Computed values

Within HSE06+D3(BJ), S (sulfur) (P3₂21) is found to have a mean atomic volume of 24.2 Å3/atom. In experiments on S (Fddd), the volume is 25.52 Å³/atom (diffraction).